Calculated properties

formula	space group	system	theory	cell volume per atom [Å^3/atom]	expt.
Mg-Ir-Pd-In compound Mg₃Ir₂PdIn₃	P6̄2m, no. 189	-	r2SCAN meta-GGA	18	-
As1 Bi1 Ca1 O6	P312, no. 149	biaxially strained by -1% in the (112̄0) plane	r2SCAN meta-GGA	13	-
La₂LuAlS₆ (lanthanum lutetium aluminum sulfide)	R3, no. 146	-	HSE06 hybrid DFT	23	-
hexagonal CrSi₂	-	-	MS-PBEl	12	volume = 12.02 Å³/atom (diffraction)
Nb₂O₅ (niobium oxide)	C2/m, no. 12	uniaxial [001] strain of +1%	r2SCAN meta-GGA	17	unstrained Nb2O5 (C2/m): volume = 14.64 Å³/atom (diffraction)
Cd4SSeTe2	R3m	+0.5% biaxial strain in the (0001) plane	DFT (PBEsol)	30	-
L12 PtPd₃	-	-	MS0	15	-
HfRuCuSi₂ (hafnium ruthenium copper silicide)	I4̄m2, no. 119	-	MACE-MPA-0 (machine-learned potential)	15	-
Al1 As1 O8 Sb1 Y1	I4̄m2, no. 119	-	r2SCAN meta-GGA	12	-
ordered TiGe₀.₅Si₀.₅	Amm2, no. 38	-	PET-OMat-S (machine-learned potential)	18	-
CdI2-type HfS₂	-	-	DFT-LDA	21	-
beta-cristobalite SiO2	I-42d	-	r2SCAN meta-GGA	15	SiO2 (P3221): volume = 12.56 Å³/atom (298 K, diffraction)
LaTlSe₂ (lanthanum thallium selenide)	R3̄m, no. 166	-	HSE06 hybrid DFT	32	-
Zr2TaNbGe2	P-4m2	-	PET-MAD-S 1.6 (machine-learned potential)	19	-
cubic GaN	-	biaxially strained by +1% in the (110) plane	Stillinger-Weber (force field)	12	unstrained GaN (P63mc): volume = 11.52 Å³/atom (diffraction)
half-Heusler ZrIrSb	-	biaxially strained by -1.2% in the (001) plane	PET-OMat-S+D3(BJ) (machine-learned potential)	20	-
CrB4	Immm	-1.6% biaxial strain in the (001) plane	vdW-DF3-opt1	7	unstrained CrB4 (Immm): volume = 7.48 Å³/atom (293 K, diffraction)
Hf-Ir-Al compound Hf₂IrAl₃	R3̄m, no. 166	-	MACE-MPA-0 (machine-learned potential)	17	-
Ti-W-Pd compound Ti₃WPd₂	Cmmm, no. 65	-	r2SCAN+SOC	16	-
NiAl5	C2/m	-	HSE12s	15	-
AlAs (aluminum arsenide)	-	biaxially strained by -2% in the (111) plane	DFT (PBEsol)	22	unstrained AlAs (F-43m): volume = 22.67 Å³/atom (diffraction)
Ba-Pd-Ag-Cd compound BaPdAgCd	R3m, no. 160	-	WC	26	-
Pt-Ga compound PtGa	P6₃/mmc, no. 194	-	CHGNet 0.3.0 (machine-learned potential)	17	-
Pt2CuAl4	P4/mmm	-	r2SCAN meta-GGA	15	-